Calculated properties

With r²SCAN, we obtain for Nb2CrMn [Fm-3m] a lattice constant a of 6.135 Å, a density of 8.423 g/cm³ and a mean distance to the nearest neighbour of 2.656 Å.

With r2SCAN+D3(BJ), we obtain for C5H4N2O3S2 [P-1] a lattice constant a of 5.737 Å, a lattice constant b of 7.319 Å, a lattice constant c of 9.012 Å, a density of 1.965 g/cm³, a mean distance to the nearest neighbour of 1.232 Å and a shortest distance from S to its first shell of neighbours of 1.734 Å. In experiments on it, a = 5.833, b = 7.459, c = 9.197 Å (293 K, X-ray diffraction, on the paper's own axes).

With r²SCAN, we obtain for NaLuRhSb [F-43m] a lattice constant a of 6.715 Å, a density of 9.271 g/cm³ and a mean distance to the nearest neighbour of 2.908 Å.

Calculations on Al6GaP4As3 [R3m] (under biaxial strain of -0.8% in the (0001) plane) with HSE yield a lattice constant a of 3.899 Å, a lattice constant c of 67.64 Å, a density of 3.247 g/cm³, a mean distance to the nearest neighbour of 2.384 Å, a shortest distance from As to its first shell of neighbours of 2.413 Å and a longest distance from As to its first shell of neighbours of 2.454 Å.

Calculations on Cd6Zn2Se5Te3 [P3m1] with r²SCAN yield a lattice constant a of 4.364 Å, a lattice constant c of 28.71 Å, a density of 5.550 g/cm³ and a mean distance to the nearest neighbour of 2.627 Å.

Calculations on HfW4Si3C8 [P3m1] (under biaxial strain of -1.5% in the (0001) plane) with r²SCAN yield a lattice constant a of 3.117 Å, a lattice constant c of 22.84 Å, a density of 9.454 g/cm³, a mean distance to the nearest neighbour of 1.949 Å, a shortest distance from C to its first shell of neighbours of 1.880 Å and a longest distance from C to its first shell of neighbours of 2.212 Å.

With GGA-PBEsol, we obtain for 2H-gallium antimonide a lattice constant a of 4.308 Å, a lattice constant c of 7.099 Å, a density of 5.574 g/cm³, a mean distance to the nearest neighbour of 2.643 Å and a shortest distance from Ga to another atom of 2.643 Å. As measured, GaSb (zincblende, F-43m) has a density of 5610 kg/m³ (298 K).

With r²SCAN, we obtain for Ag2Zn5Al [Pbam] a lattice constant a of 5.654 Å, a lattice constant b of 10.90 Å, a lattice constant c of 3.933 Å, a density of 7.807 g/cm³, a mean distance to the nearest neighbour of 2.718 Å and a shortest distance from Zn to its first shell of neighbours of 2.713 Å.

With r²SCAN, we obtain for PdIn5 [P4/mmm] (-0.75% uniaxial strain along [110]) a lattice constant a of 4.604 Å, a lattice constant c of 7.096 Å, a density of 7.511 g/cm³, a mean distance to the nearest neighbour of 2.827 Å, a shortest distance from In to its first shell of neighbours of 2.784 Å and a longest distance from In to its first shell of neighbours of 3.272 Å.

Calculations on Sc3Sb2Te [P63/mmc] with r²SCAN yield a lattice constant a of 4.174 Å, a lattice constant c of 20.39 Å, a density of 5.463 g/cm³, a mean distance to the nearest neighbour of 2.916 Å, a shortest distance from Te to its first shell of neighbours of 3.029 Å and a longest distance from Te to its first shell of neighbours of 3.029 Å.

With GGA-PBEsol, we obtain for CrV2CN2 [Fmmm] (under biaxial strain of -0.5% in the (001) plane) a lattice constant a of 4.044 Å, a lattice constant b of 4.047 Å, a lattice constant c of 12.38 Å, a density of 6.353 g/cm³, a mean distance to the nearest neighbour of 1.973 Å and a shortest distance from V to its first shell of neighbours of 1.919 Å.

With GGA-PBEsol, we obtain for Pd9NiAg2 [P4/mmm] (under biaxial strain of -2% in the (001) plane) a lattice constant a of 3.806 Å, a lattice constant c of 11.89 Å, a density of 11.88 g/cm³, a mean distance to the nearest neighbour of 2.682 Å, a shortest distance from Ni to its first shell of neighbours of 2.672 Å and a longest distance from Ni to its first shell of neighbours of 2.692 Å.

Calculations on PbSnSTe [R3m] with r²SCAN yield a lattice constant a of 4.365 Å, a lattice constant c of 42.66 Å, a density of 6.874 g/cm³ and a mean distance to the nearest neighbour of 3.051 Å.

With r2SCAN+D3(BJ), we obtain for Zr2Sn3Se10 [C2/m] (uniaxially strained by -0.8% along [010]) a lattice constant a of 14.09 Å, a lattice constant b of 3.774 Å, a lattice constant c of 14.72 Å, a density of 5.640 g/cm³, a mean distance to the nearest neighbour of 2.674 Å and a shortest distance from Zr to its first shell of neighbours of 2.644 Å.

Calculations on Rb2PbTe2 [Ibam] (under biaxial strain of +1.5% in the (001) plane) with HSE yield a lattice constant a of 8.608 Å, a lattice constant b of 14.93 Å, a lattice constant c of 7.578 Å, a density of 4.320 g/cm³, a mean distance to the nearest neighbour of 3.384 Å and a shortest distance from Te to its first shell of neighbours of 3.158 Å.

With r²SCAN, we obtain for YTiTaO6 [P-31c] a lattice constant a of 5.175 Å, a lattice constant c of 9.676 Å, a density of 6.124 g/cm³ and a mean distance to the nearest neighbour of 2.004 Å.